Computed values

Within DFT (LDA), the (110) surface of PtNiCu3 (Imm2) (8.4 Å film) is found to have an electronic DOS in a window of about ±0.2 eV centered on the Fermi energy of 0.775 states/eV per atom.
Zn substituting for Sn (site 1 of 2) in Au4Ag5InSn2 (No. 156) (1 in 8) was studied in hybrid DFT (HSE06), where its substitutional energy equals -0.71 eV.
A (10-11) slab of Pt2B (No. 194) (4.9 Å film) was studied in DFT (r2SCAN), where its calculated VBM–CBM gap equals 0.00 eV.
A (110) slab of CsCl-type ScZn (7.0 Å film) was studied in hybrid DFT (HSE06), where its calculated VBM–CBM gap equals 0.00 eV.
Within DFT (r2SCAN), Au substituting for Pt (6-fold site) in PuPt5 (No. 216) (1 in 20) (remark: not the ground state; doubtful) is found to have a total spin moment per cell of 16.76 μ_B.
Within PET-OMat-S (machine-learned potential), InBiTe2 (R-3m) is found to have a bulk modulus K of 25 GPa.
Within r²SCAN+D3(BJ), a (010) slab of NbVO5 (No. 11) (3.7 Å film) is found to have a surface energy γ of 0.69 J/m2.
Within DFT (r2SCAN), W substituting for Nb in CrTa2NbC4 (No. 160) (1 in 4) is found to have a substitutional energy of 1.67 eV.
Within hybrid DFT (HSE06), a (010) slab of InGa3AlP5 (No. 8) (5.9 Å film) is found to have a nearest-neighbor distance averaged over all atoms of 2.359 angstrom, a separation of the film's two opposite outermost atomic planes of 4.535 angstrom and a min. internuclear distance of 2.317 angstrom.
Within optB88-vdW, YPt2Zn (No. 123) is found to have an electronic DOS in a window of about ±0.4 eV centered on the Fermi energy of 0.248 states/eV per atom.
Within DFT (r2SCAN), a (11-20) slab of Zn5SSe3Te (No. 160) (4.0 Å film) is found to have an E_vac − E_VBM of 6.01 eV.
Within hybrid DFT (HSE06), a (110) slab of MgScIrNi (No. 216) (8.8 Å film) (remark: doubtful: it includes the strain energy of another functional's geometry) is found to have a surface energy γ of 1.62 J/m2.
CuNiV2O7 (Cc) was studied in OFR2 (remark: doubtful), where its hole effective mass mh* harmonically averaged over directions equals 2.124 m₀.
Within PET-OMAD-S (machine-learned potential), NbV2W9 (Immm) is found to have a volume per atom of 15.4 Å³ per atom.
Within DFT-PBEsol, a (100) slab of Nb3Si2 (No. 127) (16.8 Å film) is found to have a workfunction of 4.36 eV.
A neutral Mg-on-Sn antisite in MgPt6Sn (P4/mmm) (32-atom cell, from the pure elements) was studied in MS0 (remark: doubtful: it includes the strain energy of another functional's geometry), where its formation enthalpy equals -0.60 eV.
Within DFT-PBEsol, a (110) slab of Hf5Ru4Ni (No. 123) (6.8 Å film) is found to have a surface energy γ of 2.33 J/m2.
The (010) surface of Sr2YTaO6 (P21/c) (8.8 Å film) was studied in hybrid DFT (HSE06), where its calculated minimum direct band gap equals 4.855 eV. When bulk Sr2YTaO6 (P21/c) is measured, the optical gap is 4.7 eV (at room temperature, from the onset of optical absorption).
Within OFR2, As substituting for P (8-fold site) in K2P3 (No. 69) (16.7% As) is found to have a calculated ε(lowest unoccupied) − ε(highest occupied) of 0.756 eV.
Neutral interstitial Li in In2GaAl2As5 (No. 44) (30-atom cell, from the pure elements) was studied in DFT (LDA) (remark: doubtful: it includes the strain energy of another functional's geometry), where its formation enthalpy equals -0.01 eV.
A (110) slab of Mg2Y3Au2AgIn (No. 38) (5.8 Å film) was studied in DFT-PBEsol, where its electronic DOS in a window of about ±0.2 eV centered on the Fermi energy equals 0.873 states/eV per atom.
HoNi4Au (No. 216) was studied in DFT-PBEsol, where its electronic DOS in a window of about ±0.4 eV centered on the Fermi energy equals 1.798 states/eV per atom, its spin polarization near the Fermi level equals -48.23 % and its maximum site-projected spin moment equals 3.786 μ_B.
Within PBEsol+D3(BJ), a two-dimensional (2D) nanosheet of La2GeI2 (No. 166) (1 layer) is found to have a formation enthalpy of -1.46 eV atom⁻¹.
Mn4VFeGe2N2 (No. 97) was studied in DFT (LDA) (remark: doubtful), where its magnetic moment equals 0.91 μ_B/atom.